Task: estimate the PBEsol result for Tl2MnCoBr6 (P-3m1) ((0001) plane strained biaxially by +1.5%).
Answer: density of states within about 0.2 eV of the Fermi level 0.735 states/eV per atom, spin polarisation near the Fermi level -69.18 % and largest spin moment on one atom 4.325 μB

Q: What does PBEsol give for Fe2PtNi (P2/m) (under uniaxial strain of +3% in the [010] direction, other dimensions fixed)?
A: The density of states within about 0.2 eV of the Fermi level is 0.985 states/eV per atom, the spin polarisation near the Fermi level is -63.70 % and the largest spin moment on one atom is 2.839 μB.

Task: estimate the PBE result for HfCo2Si2 (I4/mmm).
Answer: density of states within about 0.2 eV of the Fermi level 0.490 states/eV per atom

Q: What does AM05 give for ordered Ta0.25Nb0.75N (Pmm2) ((001) plane strained biaxially by -1.5%)?
A: The density of states within about 0.2 eV of the Fermi level is 0.198 states/eV per atom.

Task: estimate the r2SCAN result for CaHfAg2Sn4 (P4/mmm) (-1% uniaxial strain parallel to [110]).
Answer: density of states within about 0.2 eV of the Fermi level 0.380 states/eV per atom

Q: What does LDA give for Mo2PS2 (R-3m) (under 6 GPa pressure)?
A: The density of states within about 0.2 eV of the Fermi level is 0.635 states/eV per atom.

Task: estimate the r2SCAN result for ZrHf2C2Si (P3m1).
Answer: density of states within about 0.2 eV of the Fermi level 0.246 states/eV per atom

Task: estimate the PBEsol result for α-tungsten diphosphide.
Answer: density of states within about 0.2 eV of the Fermi level 0.275 states/eV per atom

Task: estimate the PBE result for CsCl-type ruthenium aluminide ((111) biaxial strain, ε_∥ = +2%, ε_⊥ = 0).
Answer: density of states within about 0.2 eV of the Fermi level 0.827 states/eV per atom and mean Fermi velocity 5.364 10⁵ m/s

Q: What does PBE give for SrCaCr2O4 (I4/mmm) (remark: not the ground state)?
A: The density of states within about 0.2 eV of the Fermi level is 0.742 states/eV per atom and the spin polarisation near the Fermi level is 75.45 %.

Task: estimate the PBEsol result for CoAgCu2 (Pmm2).
Answer: density of states within about 0.2 eV of the Fermi level 0.881 states/eV per atom, mean Fermi velocity 2.937 10⁵ m/s, spin polarisation near the Fermi level -61.38 % and largest spin moment on one atom 1.509 μB

Q: What does r2SCAN give for indium bismuthide (F-43m) ((110) plane strained biaxially by -2.4%) (remark: doubtful)?
A: The density of states within about 0.2 eV of the Fermi level is 0.066 states/eV per atom.

Q: What does SCAN give for Sr2SnRuO6 (I4/m) (remark: doubtful: the run may have ended in a false, metastable or unconverged electronic or spin state)?
A: The density of states within about 0.2 eV of the Fermi level is 0.487 states/eV per atom, the spin polarisation near the Fermi level is 20.87 % and the largest spin moment on one atom is 0.433 μB.

Q: What does PBEsol give for tetragonal perovskite SRO (I4/mcm) ((001) plane strained biaxially by -1%)?
A: The density of states within about 0.2 eV of the Fermi level is 0.538 states/eV per atom, the spin polarisation near the Fermi level is -15.88 %, the largest spin moment on one atom is 0.837 μB, the energy relative to the unstrained cell is 2.285 meV/atom and the mean in-plane stress, positive in tension is -3.108 GPa.
In the lab, unstrained SrRuO3 (Pnma) shows an ordered moment of 1.4 μB (for Ru, neutron powder diffraction).

Q: What does PBEsol give for TiNb2N3 (P-3m1) (remark: doubtful: the k-mesh, or the interpolation on it, may be too coarse)?
A: The density of states within about 0.2 eV of the Fermi level is 0.466 states/eV per atom.

Task: estimate the rev-vdW-DF2 result for L10 CoNi (P4/mmm) (under 15 GPa pressure).
Answer: density of states within about 0.2 eV of the Fermi level 1.061 states/eV per atom, mean Fermi velocity 3.457 10⁵ m/s, spin polarisation near the Fermi level -71.86 % and largest spin moment on one atom 1.582 μB
When CoNi (alloy, Fm-3m) at ambient pressure is measured, the ordered moment is 1.8 μB (for Co, neutron diffuse scattering).